DFT results

r2SCAN+D3 run on KY(TeO3)2 (Pnma) finished: lattice parameter along the a axis = 13.473 Å, unit cell dimension b = 6.011 Å, lattice parameter c = 8.400 Å; vs experimental value: a = 13.563, b = 5.991, c = 8.56 Å (298 K, diffraction, on the paper's own axes)
r2SCAN+rVV10 run on praseodymium monoarsenide (#225) finished: lattice parameter along the a axis = 6.068 Å; vs experimental value: a = 6.01 Å (NaCl type, 298 K)
LAK run on rhombohedral bismuth iron oxide finished: lattice parameter along the a axis = 5.652 Å, lattice parameter c = 14.162 Å; vs experimental value: a = 5.571, c = 13.858 Å (rhombohedrally distorted perovskite, single crystal, hexagonal setting, single-crystal diffraction)
HSE06, corrected for spin-orbit coupling run on TaV₂ Laves phase (#227) finished: ΔEf = -0.16 eV atom⁻¹
revPBE+D3 run on rock-salt HfC (Fm-3m) finished: bulk modulus B0 = 245 GPa; vs experimental value: bulk modulus = 241 GPa (298 K)
DFT-r2SCAN run on kagome CsTi₃Bi₅ finished: cohesive energy (Ec) = 3.28 eV atom⁻¹
evGW0 run on rock-salt sodium fluoride (#225), at the r2SCAN geometry finished: theoretical energy gap = 12.44 eV; vs experimental value: band gap = 11.5 eV (approximate)
HSE06+D3 run on gamma-lithium aluminium oxide finished: theoretical energy gap = 6.74 eV